* TiNb₄C₄ (space group I4/m, tetragonal), +2% strain applied along the [110] axis: TPSS electronic DOS in a window of about ±0.2 eV centered on the Fermi energy 0.483 states/eV per atom
* dichromium boride (Cr₂B) (space group I4/mcm, tetragonal), biaxial ε∥ = +2%, (001) plane: DFT-PBEsol average volume per atom 9.3 Å³ per atom; vs experiment: unstrained Cr2B (I4/mcm): volume = 9.67 Å³/atom (diffraction)
* Pd4Cu3Sn2 (space group C2/m): DFT-HSE06 average volume per atom 15.1 Å³ per atom
* Fe₅Pt₂PdNi₂ (space group P4/mmm, tetragonal): SCAN+rVV10 (remark: doubtful: it includes the strain energy of another functional's geometry) E_form -0.26 eV atom⁻¹
* TiRh3B (space group Pm-3m): DFT-r2SCAN E_form -0.56 eV atom⁻¹
* GaSc₂N₃ (space group Amm2, orthorhombic): PET-MAD-S 1.6 (machine-learned potential) E_form -1.50 eV atom⁻¹
* Na₄Al₄As₃P (space group P1, triclinic), with the lattice vectors of Na₄In₄As₃P: DFT-HSE06 calculated smallest direct gap 1.155 eV
* Ti4PbC2Se (space group P-6m2): PET-OMat-S (machine-learned potential) (remark: without LO-TO splitting) ω_max(Γ) 587 1/cm